According to r2SCAN+D3(BJ), Na3PS4 (space group Pmn2_1) (in the Na3PSe4 lattice) has a theoretical VBM–CBM gap of 2.94 eV. In experiments on unstrained Na3PS4 (P-421c), the band gap is 4.05 eV (powder, UV-vis diffuse reflectance).

At the PET-OMat-S (machine-learned potential) level, Co3MnNi2Pd2 (space group P-4m2) shows a mean atomic volume of 12.4 Å³ per atom.

According to r2SCAN, BeCdSi2As4 (space group I-4) has a mean atomic volume of 21.4 Å³ per atom.

According to HSE06, Mg4Zn4S7Se (space group P3m1) has a mean atomic volume of 21.7 Å³ per atom.

According to evGW0@PBEsol, BaCaGeS4 (space group P21/m) (-3% uniaxial strain along [100]) has a theoretical smallest valence-to-conduction band gap at the same k-point of 4.313 eV.

According to HSE06+D3, S4Se4SiSn3 (space group P2/m) has a mean atomic volume of 24.1 Å³ per atom.

According to LDA, MgPb3Se4 (space group P-43m) has a formation energy per atom of -0.50 eV atom⁻¹.

At the r2SCAN level, ordered In2Se0.5S0.5 (space group R-3m) shows a cell parameter a of 4.032 Å, a c lattice constant of 67.86 Å, a calculated density of 5.947 g/cc, an avg. NN distance rNN of 2.876 Å, a shortest In nearest-neighbour distance of 2.805 Å and a d_max from In to its first coordination shell of 3.261 Å.

According to PBEsol, Co2In3Ni (space group P4/mmm) has a magnetization M of 0.19 μB per atom.

At the LDA level, Cl2Ti (space group Fmm2) (remark: doubtful) shows an effective mass of electrons of 0.93 m₀.

At the optB88-vdW level, Cd9Li (space group Pmmm) shows a mean density of states in a window of roughly ±0.2 eV centred on EF of 0.324 states/eV per atom.

According to MS0, Cu2GeS3 (space group Cm) (Cm ordered phase) (remark: doubtful: it includes the strain energy of another functional's geometry) has an energy difference ΔE with respect to the Imm2 ordered configuration of 90.08 meV atom⁻¹.

At the PET-OMat-S (machine-learned potential) level, Nb3ReSn4W4 (space group Amm2) shows a min. optical phonon freq. at Γ (imag. as negative) of 50.83 cm^-1.

At the r2SCAN level, Au5Zn (space group P-62m) shows a mean atomic volume of 17.0 Å³ per atom.

At the rev-vdW-DF2 level, PtS4Se2Ta2 (space group C2/m) shows a formation energy per atom of -0.90 eV atom⁻¹.

According to r2SCAN, Pd5AuBi4 (space group Immm) (at 6 GPa) has a theoretical VBM–CBM gap of 0.00 eV.